Simulation summary

When CdMnSeTe (#160) (spins alternating (10-11) planes) is calculated with DFT (PBE) (remark: doubtful: it includes the strain energy of another functional's geometry), the energy difference ΔE with respect to the ferromagnetically initialised state is -44.35 meV per Mn atom. When HfTi2N3 (#15) is calculated with PET-OMat-S (machine-learned potential), the K_0 is 254 GPa. When BaSrZr2O6 (#38) (+2% biaxial strain in the (001) plane) is calculated with DFT (PBEsol), the length of lattice vector a is 8.484 angstrom, the unit-cell edge length b is 6.001 angstrom, the unit-cell edge length c is 5.810 angstrom, the mass density is 5.652 g/cc, the mean distance to the closest neighbouring atom is 2.234 angstrom and the minimum distance from O to its nearest neighbors is 2.075 angstrom. When SnO (#36) (at 1 GPa) is calculated with PBE+D3(BJ), the atomic volume is 17 Å3/atom. Measurements on SnO (Cmc21) at ambient pressure find a volume of 19.88 Å³/atom (diffraction). When Ca4SeTe3 (#115) is calculated with PBE+D3, the average electron effective mass is 0.28 m_0. When TaNbN2 (#7) is calculated with WC (remark: doubtful: it includes the strain energy of another functional's geometry), the enthalpy of formation is -1.5 eV/atom. When V2AlO5 (#63) is calculated with PBE+U, the enthalpy of formation is -2.8 eV/atom. When Ba2FeTaO6 (#123) (-3% biaxial strain in the (001) plane) is calculated with LAK (remark: not the ground state), the magnetic moment per atom is 0.5 μB/atom. When WMo3S8 (#187) (-2.4% biaxial strain in the (0001) plane) is calculated with DFT-LDA (remark: doubtful: it includes the strain energy of another functional's geometry), the elastic strain energy is -24.23 meV/atom. We ran rigid-ion Morse (force field) on Ba3ZrSn2O9 (#123) and found that its atomic volume is 14 Å3/atom. We ran DFT (PBE) on Co4GeSi3 (#146) (-1.5% biaxial strain in the (0001) plane) and found that its atomic volume is 11 Å3/atom. We ran PBE+D3(BJ) on HfTiS4 (P-3m1) (+2% biaxial strain in the (0001) plane) and found that its lattice strain perpendicular to the (0001) planes is -0.793 %.